With SevenNet-l3i5 (machine-learned potential), we obtain for Y₄AuAsSe₂ (No. 10) a softest optical mode frequency at q = 0 (negative if unstable) of 50.62 cm-1. In the lab, C22H14 (P-1) at ambient pressure shows a volume of 9.19 Å³/atom (90 K, diffraction). Calculations on C22H14 (P-1) (at 1 GPa) with r2SCAN+D3(BJ) (remark: doubtful: the cell isn't fully relaxed) yield a volume per atom of 8.5 A^3/atom. Calculations on Fe₄Pt₃Mn (No. 47) with DFT-PBEsol yield a longitudinal sound velocity v_l (polycrystalline) of 4.487 km/s, a transverse wave speed c_T in a polycrystalline solid of 2.307 km/s and a θ_D from the mean sound velocity of 326.1 K. With rVV10, we obtain for C₆H₅NSe₃ (No. 11) (under 1 GPa pressure) (remark: doubtful) a direction-averaged hole mass m_h (harmonic mean) of 1.708 mₑ.